First-principles data

Task: estimate the PET-OMATPES, in a cluster expansion on structures that the potential relaxed and DFT didn't result for Fe$_2$NiPd (space group #123) (pair: Fe Ni).
Answer: critical temperature for disordering predicted by a machine-learned interatomic potential's cluster expansion 1239 K, complete disordering temperature (MLIP-based cluster expansion) 1260 K, proportion of antisites at 1000 K predicted by a cluster expansion of machine learning interatomic potential energies 7.1 % and cluster-expansion ordering energy based on a machine-learned interatomic potential 51 meV/atom

Q: What does PBE give for AgGaSSe (space group #24)?
A: The theoretical density is 5.03 g/cc, the signed distance to the hull of all other phases (positive above) is 5 meV/atom and the cohesive energy (E$_{coh}$) is 3.19 eV/atom.

Task: estimate the r²SCAN+U result for Ba2GdWO6 (space group C2/m).
Answer: theoretical density 7.76 g/cc

Task: estimate the r2SCAN result for B$_2$FeNi (space group #109).
Answer: cell volume per atom 8.0 Å^3/atom

Task: estimate the PBEsol's harmonic phonons result for Bi$_2$K$_2$LiY (space group #115).
Answer: fixed-lattice zero-point renormalisation (ZPR) of the bandgap -83 meV and band gap renormalization at 300 K (fixed lattice) -199 meV

Task: estimate the r²SCAN+rVV10 result for C$_3$Mg$_2$ (space group #43).
Answer: net spin moment 0.00 μ_B/atom

Q: What does r²SCAN+rVV10 give for NOP (space group #1)?
A: The formation energy is -1.25 eV/atom.
As measured, NOP (alloy, I-42d) has a formation enthalpy of -371.7 kJ/mol (298 K, high-temperature solution calorimetry in sodium molybdate melt).

Task: estimate the a test of r²SCAN+U's magnetic order (no splitting calculated) result for Ni$_3$O$_8$V$_2$ (space group #64).
Answer: average altermagnetic spin splitting (HSE06) 0.000 eV